First-principles data

In the lab, unstrained RuAl (Pm-3m) shows a resistivity of 14.3 μΩ cm (polycrystal, 300 K, van der Pauw). DFT-PBEsol gives B2 RuAl (+2.4% (001) biaxial strain) a resistivity at 300 K of 7.4 μΩ cm.
In experiments on unstrained In (I4/mmm), the resistivity is 8.8 μΩ cm (293 K). DFT-PBEsol gives body-centered tetragonal In (+3% [100] uniaxial strain) (remark: doubtful) a resistivity at 300 K of 8.3 μΩ cm.
DFT-r2SCAN gives hexagonal ReB2 (under 16 GPa pressure) a resistivity at 300 K of 5.1 μΩ cm.
DFT-PBEsol predicts that LuAuSn [#186] (remark: doubtful) has a resistivity at 300 K of 33.8 μΩ cm.
DFT-PBEsol predicts that VNbCS [R3m] has a resistivity at 300 K of 26.5 μΩ cm.
Experimentally, unstrained SnAs (Fm-3m) has a resistivity of 50 μΩ cm (298 K). DFT-PBEsol gives rock-salt SnAs [Fm-3m] (+1% uniaxial strain along [001]) a resistivity at 300 K of 7.9 μΩ cm.
DFT-r2SCAN gives RhRu3 [P-6m2] a resistivity at 300 K of 8.8 μΩ cm.
When LaTe (NaCl type, Fm-3m) is measured, the resistivity is 50 μΩ cm. DFT-r2SCAN predicts that LaTe [#194] has a resistivity at 300 K of 40.7 μΩ cm.